DFT results

Calculations on tetragonal LaCeZn₂As₂O₂ (P4mm) with r²SCAN yield a volume of 18.7 Å³/atom.

With r²SCAN+rVV10, we obtain for monoclinic HgBrCl (P2₁/m) a volume of 29.8 Å³/atom.

With r²SCAN, we obtain for Bi2MgRuO6 (P21/c) a volume of 12.4 Å³/atom.

Calculations on trigonal Sc₂Mg₃Cu₄ (P3̄m1) with r²SCAN yield a volume of 16.7 Å³/atom.

With r²SCAN, we obtain for orthorhombic Sr₅Pd₂Au₂ (Cmce) a volume of 30.2 Å³/atom.

Calculations on NaSeF5 (Pnma) with r²SCAN yield a volume of 14.6 Å³/atom.

Calculations on rhombohedral Rb₃KCdCl₆ (R3̄c) with r²SCAN+rVV10 yield a volume of 30.1 Å³/atom.

With r²SCAN, we obtain for PuRu2SiC (Cmcm) a volume of 15.2 Å³/atom.

With r²SCAN+rVV10, we obtain for cubic AgCdSb (F4̄3m) a volume of 23.7 Å³/atom.

Calculations on Li3Er2ScSe6 (C2/m) with r²SCAN yield a volume of 22.0 Å³/atom.

Calculations on YAgS2 (Pnma) with r²SCAN yield a volume of 20.6 Å³/atom.

Measurements on Ag2MoI4O14 (C2/c) find a volume of 14.80 Å³/atom (293 K, diffraction). With r²SCAN, we obtain for monoclinic Ag₂MoI₄O₁₄ (C2/c) a volume of 14.8 Å³/atom.

With r²SCAN+rVV10, we obtain for monoclinic CsHICl (Pm) a volume of 38.9 Å³/atom.

Calculations on orthorhombic TiCu₃Zn (Cmcm) with r²SCAN yield a volume of 12.8 Å³/atom.

Calculations on orthorhombic BaLa₂In₂Se₇ (Pbam) with r²SCAN+rVV10 yield a volume of 27.6 Å³/atom.

Calculations on monoclinic K₂Cu₂TeO₆ (C2/m) with r²SCAN+U yield a volume of 14.2 Å³/atom.

With r²SCAN, we obtain for Ti6MnCu (I4/mmm) a volume of 15.4 Å³/atom.

With r²SCAN+rVV10, we obtain for KAcSe4 (P4/nbm) a volume of 29.9 Å³/atom.

Calculations on monoclinic CaAsO₂I (P2₁/m) with r²SCAN yield a volume of 20.6 Å³/atom.

In experiments on Ba2Gd2Si4O13 (C2/c), the volume is 13.62 Å³/atom (293 K, diffraction). Calculations on monoclinic Ba₂Gd₂Si₄O₁₃ (C2/c) with r²SCAN yield a volume of 13.7 Å³/atom.

As measured, NbRh (P4/mmm) has a volume of 15.38 Å³/atom (diffraction). With r²SCAN, we obtain for NbRh (Amm2) a volume of 15.8 Å³/atom.

With r²SCAN, we obtain for tetragonal SrAuAl₆ (P4/mmm) a volume of 20.4 Å³/atom.

With r²SCAN+rVV10, we obtain for Y4GeBi2Se (P2/m) a volume of 27.8 Å³/atom.

With r²SCAN, we obtain for tetragonal Sr₂HfGeO₆ (P4/mmm) a volume of 12.6 Å³/atom.

Calculations on orthorhombic Rb₂SbF₅ (Cmcm) with r²SCAN yield a volume of 18.6 Å³/atom.

With r²SCAN+rVV10, we obtain for Ni2RhTe6 (P-31m) a volume of 23.2 Å³/atom.

With r²SCAN+rVV10, we obtain for monoclinic BaSrAu (C2/m) a volume of 45.1 Å³/atom.

Calculations on trigonal BaBeO₂ (P3₁21) with r²SCAN yield a volume of 13.9 Å³/atom.

With r²SCAN, we obtain for orthorhombic Mg₂GaSn₂ (Cmc2₁) a volume of 22.9 Å³/atom.

In experiments on WRh3 (P63/mmc), the volume is 14.00 Å³/atom (diffraction). Calculations on orthorhombic WRh₃ (Pmmn) with r²SCAN yield a volume of 14.1 Å³/atom.

Calculations on Ti2GaSi (Amm2) with r²SCAN yield a volume of 15.6 Å³/atom.

Calculations on orthorhombic KNa₃Br₄ (Cmmm) with r²SCAN+rVV10 yield a volume of 28.0 Å³/atom.